Calculated properties

[DFT (r2SCAN)] LaCo₂Al₂B (space group P4/mmm, #123): V/N = 15.3 A^3/atom
[PET-OMAD-S (machine-learned potential)] barium zincate (space group Cmcm, #63): V/N = 15.2 A^3/atom [lab value: BaZnO2 (P3121): volume 16.84 Å³/atom (diffraction)]
[DFT (r2SCAN)] GaIn₃As₄ (space group P2/m, #10), pressure: 3 GPa: V/N = 21.4 A^3/atom
[PET-OMat-S (machine-learned potential)] FePt₅ (space group Cmmm, #65): V/N = 15.1 A^3/atom
[DFT (r2SCAN)] CdZn₆O₇ (space group R3m, #160): V/N = 12.4 A^3/atom
[DFT (r2SCAN)] Zr2Ni2Sn (space group Cmmm): V/N = 17.6 A^3/atom [lab value: Zr2Ni2Sn (P4/mbm): volume 17.05 Å³/atom (diffraction)]
[PET-OMat-S (machine-learned potential)] Y3GaAlN5 (space group R3m): V/N = 15.5 A^3/atom
[HSE03] MgCd2ZnS4 (space group R3m): V/N = 23.4 A^3/atom
[HISS] Ag₂In₂SSe₃ (space group C2, #5): V/N = 27.0 A^3/atom
[DFT (r2SCAN)] MgZn₂Te₃ (space group Cmc2₁, #36): V/N = 30.3 A^3/atom
[DFT (r2SCAN)] TiRu₃C (space group Pm-3m, #221): V/N = 12.8 A^3/atom
[HSEsol] Y2ZrN3 (space group C2/m): V/N = 13.2 A^3/atom